{"compound": "KMgNiO6I", "space_group": "P312", "system": "+3.6% biaxial strain in the (0001) plane", "method": "HSEsol", "total magnetic moment per atom [μ_B/atom]": 0.2}
{"compound": "L10 NiFe", "method": "PBEsol", "total magnetic moment per atom [μ_B/atom]": 1.6, "measured": "Fe0.5Ni0.5 (alloy, Fm-3m): saturation moment per atom 1.65 μB (magnetisation)"}
{"compound": "TiW3CN3", "space_group": "P3m1", "method": "PBE", "remark": "doubtful", "total magnetic moment per atom [μ_B/atom]": 0.1}
{"compound": "Pb2FeNbO6", "space_group": "P4/mmm", "system": "+1.5% biaxial strain in the (100) plane, other dimensions held", "method": "PBEsol", "total magnetic moment per atom [μ_B/atom]": 0.4}
{"compound": "MnFeBr6", "space_group": "R3", "method": "PBEsol", "total magnetic moment per atom [μ_B/atom]": 0.1}
{"compound": "CdNi3O4", "space_group": "Pm-3m", "method": "PBE", "total magnetic moment per atom [μ_B/atom]": 0.7}
{"compound": "BaCrMnO4", "space_group": "Pmn21", "method": "r2SCAN", "total magnetic moment per atom [μ_B/atom]": 0.0}
{"compound": "LiCo11O17", "space_group": "R3m", "method": "PBE+U", "total magnetic moment per atom [μ_B/atom]": 0.2}
{"compound": "Fe2PtNi", "space_group": "P4mm", "system": "under uniaxial strain of +3% in the [001] direction, other dimensions fixed", "method": "PBEsol", "total magnetic moment per atom [μ_B/atom]": 1.6}
{"compound": "Mn3TeO6", "space_group": "R-3", "method": "PBE0", "remark": "not the ground state", "total magnetic moment per atom [μ_B/atom]": 1.5}
{"compound": "ordered FeSe0.25Te0.75", "space_group": "P4mm", "method": "PBE+D3(BJ)", "total magnetic moment per atom [μ_B/atom]": 1.0}
{"compound": "orthorhombic FeSe", "space_group": "Cmme", "system": "biaxial ε∥ = -0.75%, (001) plane", "method": "rVV10", "total magnetic moment per atom [μ_B/atom]": 0.0}
{"compound": "MoTiTe4", "space_group": "P4/mmm", "system": "-0.75% biaxial strain in the (001) plane", "method": "vdW-DF-cx", "total magnetic moment per atom [μ_B/atom]": 0.3}
{"compound": "PrRu3B2", "space_group": "P6/mmm", "system": "biaxial ε∥ = -1%, (0001) plane", "method": "PBEsol", "total magnetic moment per atom [μ_B/atom]": 0.0}
{"compound": "La2CrAlO6", "space_group": "R-3", "method": "rSCAN", "total magnetic moment per atom [μ_B/atom]": 0.3}
{"compound": "AgNi", "space_group": "P4/mmm", "method": "PBEsol", "total magnetic moment per atom [μ_B/atom]": 0.1}
{"compound": "MnFeAs", "space_group": "P4/nmm", "system": "biaxial ε∥ = +0.5%, (001) plane", "method": "PBE", "total magnetic moment per atom [μ_B/atom]": 0.0}
{"compound": "Mn3Co3Ga2N2", "space_group": "Pmmm", "system": "biaxial ε∥ = -3%, (100) plane", "method": "PBEsol", "total magnetic moment per atom [μ_B/atom]": 0.2}
{"compound": "MnRh", "space_group": "Pm-3m", "method": "LDA", "remark": "doubtful: the run may have ended in a false, metastable or unconverged electronic or spin state", "total magnetic moment per atom [μ_B/atom]": 0.0}
{"compound": "SrCo2As2", "space_group": "I4/mmm", "method": "LDA", "total magnetic moment per atom [μ_B/atom]": 0.1}
{"compound": "TiV3O6", "space_group": "R3", "system": "+1% biaxial strain in the (0001) plane", "method": "HSEsol", "total magnetic moment per atom [μ_B/atom]": 0.1}
{"compound": "HfVO4", "space_group": "P21", "system": "+3% biaxial (010) strain at constant perpendicular cell length", "method": "PBEsol", "total magnetic moment per atom [μ_B/atom]": 0.2}
{"compound": "Cu5Co3", "space_group": "P-6m2", "method": "PBEsol", "total magnetic moment per atom [μ_B/atom]": 0.6}
{"compound": "Fe6PtNi", "space_group": "P4/mmm", "method": "PBEsol", "total magnetic moment per atom [μ_B/atom]": 2.1}